Crystal & Symmetry & Case & observed & Theory & Static permittivity \\
\hline
SrBiO3 & R3 & - & - & DFT-r2SCAN & 18.6 \\
Ca4LaB3O10 & Cm & at 7.5 GPa & Ca4LaB3O10 (Cm) at ambient pressure: static permittivity = 9.87 (along a, free permittivity ε11) & DFT-r2SCAN & 9.9 \\